Compound, Space group, Case, experiment, Theory, Remark, Result
Ni5Cu3, Cmmm, -, -, DFT (LDA), doubtful: it includes the strain energy of another functional's geometry, E_f 0.05 eV/atom
AgO2F, C222_1, -, -, DFT (LDA), -, volume per atom 11.9 Å³/atom
C18H10Cl2O2Se2, P-1, -, -, r²SCANh, -, computed E_g^dir 1.826 eV
Au2PbGa2, P6_3/mmc, -, -, hybrid DFT (HSE06), -, computed bandgap energy 0.00 eV
AgLi8, I4/mmm, -, -, DFT (LDA), -, DOS near E_F (about ±0.2 eV) 0.467 states/eV per atom
indium(III) telluride, Imm2, -, In2Te3 (F-43m): volume 35.18 Å³/atom (diffraction), r²SCAN+rVV10, -, volume per atom 36.0 Å³/atom
FePO4, I41/a, at 6 GPa, "FePO4 (α, trigonal, P3121) at ambient pressure: density 3.02 g/cm³", DFT (r2SCAN), -, mass per unit volume 4.683 g/cc; mean distance to the closest neighbouring atom 1.626 Å; average P-site bond length (8 nearest neighbors) 2.116 Å
Ba2TlNbO6, R-3, -, -, DFT (r2SCAN), -, volume per atom 15.0 Å³/atom
CCl2F3I, Cmce, -, -, r²SCAN+D3(BJ), -, lattice constant a 6.885 Å; lattice parameter b 8.012 Å; cell length c 21.34 Å; mass per unit volume 3.011 g/cc; mean distance to the closest neighbouring atom 1.783 Å; distance from fluorine to the closest atom in its first coordination shell 1.311 Å
SrCuBi, P-6m2, -, -, WC, -, E_f -0.53 eV/atom
ZrTa3Al2, Fmm2, using the ZrTa3Ga2 cell parameters, -, DFT (r2SCAN), -, computed bandgap energy 0.00 eV
LiAgAl2Sn2Se8, Imm2, -, -, DFT (r2SCAN), -, computed E_g^dir 0.458 eV